First-principles data

[DFT (LDA)] BaIn2 (space group P63/mmc): mean atomic volume = 30.5 Å³/atom
[WC] CaHOF (space group R3m, #160), -0.8% biaxial strain in the (0001) plane: mean atomic volume = 13.2 Å³/atom
[PET-OMat-S (machine-learned potential)] ordered Sc0.8Ga0.2N (space group C2/m, #12): mean atomic volume = 11.2 Å³/atom
[DFT-PBEsol] fluorite cadmium difluoride (space group Fm-3m, #225): mean atomic volume = 13.0 Å³/atom [measured: volume = 13.03 Å³/atom (diffraction)]
[DFT-PBEsol] ordered Zr2Ge0.5Si0.5 (space group I422, #97), -1.5% biaxial strain in the (100) plane: mean atomic volume = 18.8 Å³/atom
[PET-OMat-S+D3(BJ) (machine-learned potential)] Zn3Cd2In2S8 (space group F222, #22), -1.2% biaxial strain in the (001) plane: mean atomic volume = 22.6 Å³/atom
[PET-OMat-S (machine-learned potential)] Sc2In2YN5 (space group R3m, #160): mean atomic volume = 12.7 Å³/atom
[DFT-HSE06] TaTiNb4Si4 (space group P4/m, #83), +1% biaxial strain in the (001) plane: mean atomic volume = 15.7 Å³/atom
[vdW-DF3-opt2] HgZnSTe (space group I2_12_12_1, #24), +1.5% uniaxial strain along [001]: mean atomic volume = 27.1 Å³/atom
[r2SCAN-L] FeBe3 (space group P4/mmm) (remark: not the ground state; doubtful: it relaxed to a cell whose proportions differ from the given one's by over 8%): mean atomic volume = 8.5 Å³/atom
[DFT-PBEsol] cadmium monosulfide (space group P3_121, #152) (remark: doubtful): mean atomic volume = 22.0 Å³/atom [measured: CdS (F-43m): volume = 24.81 Å³/atom (diffraction)]
[DFT-HSE06] Ga3P2Sb (space group Cm, #8): mean atomic volume = 23.0 Å³/atom
[DFT-HSE06] V3PdAu (space group Fmm2, #42): mean atomic volume = 14.2 Å³/atom
[DFT-HSE06] LiLuS2 (space group I4_1/amd, #141): mean atomic volume = 19.7 Å³/atom
[DFT-PBEsol] BaPtAs (space group P-6m2): mean atomic volume = 25.2 Å³/atom
[PET-OMat-S (machine-learned potential)] Ga2Al2N3As (space group Cmm2, #35): mean atomic volume = 13.8 Å³/atom